DFT results

Formula, Symmetry, System, Method, Remark, Result, observed
alpha-ZrSi, Pnma, -, DFT-PBEsol, -, DOS within ~0.2 eV of EF 0.265 states/eV per atom; G_Hill 100.0 GPa; VRH Young's modulus 246.1 GPa, -
rhombohedral MnMo3NbTa, "R3m, #160", -, MACE-MPA-0 (machine-learned potential), -, compression modulus 191 GPa, -
orthorhombic Mg3Cd3S5Se, "Pmm2, #25", -, r2SCAN+SOC, -, calculated minimum direct energy gap 1.596 eV, -
TaNbP2, P-6m2, +2.25% biaxial strain in the (0001) plane, DFT (LDA), doubtful, DOS within ~0.2 eV of EF 0.227 states/eV per atom, -
SnSi3, P-3m1, -1.5% biaxial strain in the (10-10) plane, PET-OMat-S (machine-learned potential), -, strain energy 5.257 meV per atom; mean in-plane normal stress in the tension-positive convention -2.329 GPa, -
LuTaO4, I-4m2, -, DFT-PBE, -, atomic volume 14.4 Å³/atom, LuTaO4 (P2/c): volume 11.92 Å³/atom (diffraction)
Na4LiH5, I4/mmm, -, DFT-PBEsol, -, compression modulus 26 GPa, -
triclinic TiSi2GeO8, "P-1, #2", P = 12 GPa, GW (G0W0 from PBEsol), -, calculated minimum direct energy gap 4.047 eV, -
orthorhombic GaSbTe3, "Immm, #71", -, SevenNet-l3i5 (machine-learned potential), -, lowest ω_opt(Γ) (< 0 if imaginary) -42.61 cm^-1, -
MoSnNb2S8, -, atomically thin sheet, DFT-PBE, -, electron work function 5.89 eV, -
monoclinic Si8C5Ge3, "Cm, #8", +1.2% [001] uniaxial strain, DFT (r2SCAN), -, DOS within ~0.4 eV of EF 0.101 states/eV per atom; strain energy 1.365 meV per atom; uniaxial stress (tension positive) 2.585 GPa, -
tetragonal AlCuAu2, "I-4m2, #119", -, PET-MAD-S 1.6 (machine-learned potential), -, compression modulus 138 GPa, -
Cu3Au-type MnPt3, -, at the lattice parameters of Pt3Zn, DFT-PBE, -, elastic modulus C44 114.3 GPa; largest atomic spin magnetic moment 3.809 μB; isotropically averaged Drude plasma energy 5.995 eV; ρ × λ (directional average) 7.638 10⁻¹⁶ Ω m²; ν_VRH 0.314; polycrystalline P-wave velocity 4.386 km/s, unstrained MnPt3 (Pm-3m): ordered moment 3.6 μB (for Mn)
graphite (carbon), "P6_3/mmc, #194", under biaxial strain of +1% in the (0001) plane, DFT (LDA), -, atomic volume 8.9 Å³/atom, unstrained C (P63/mmc): volume 8.82 Å³/atom (diffraction)
VCo2Pb, Fm-3m, -, PET-OMat-S (machine-learned potential), -, polycrystalline P-wave velocity 4.173 km/s; S-wave velocity of the polycrystalline material 1.768 km/s; θD from the mean sound velocity 244.4 K, -
rhombohedral HTaO3, "R-3, #148", -, SevenNet-l3i5 (machine-learned potential), -, E_f -1.77 eV per atom, -